Computed values

We ran RS-DDH+SOC on PbZrO3 in Amm2 and found that its calculated electronic band gap is 3.70 eV.
We ran WC on Ga4 N2 P1 Sb1 in Amm2 and found that its calculated electronic band gap is 0.00 eV.
We ran HSE03 on Ba5SrLa2In8 in I4/mmm and found that its calculated electronic band gap is 0.00 eV.
We ran r²SCAN on Ce2 O2 Te1 in I4/mmm and found that its calculated electronic band gap is 0.00 eV. When it is measured, the optical gap is 2.1 eV (roughly, at an unstated temperature, from a diffuse-reflectance Tauc plot, on a powder).
We ran GW (G₀W₀@HSE06) on Pb5 S2 Se1 Te2 in I4mm (at 2 GPa) and found that its calculated electronic band gap is 0.66 eV.
We ran PBEsol on O2 Pb1 V1 in R-3m (ferromagnetic alignment) and found that its calculated electronic band gap is 0.00 eV.
We ran r²SCAN on Be1 Hg2 S1 Se2 in Cmc2_1 and found that its calculated electronic band gap is 0.74 eV.
We ran DD-RSH-CAM on C2H8FN4O4P in Cc and found that its calculated electronic band gap is 9.63 eV.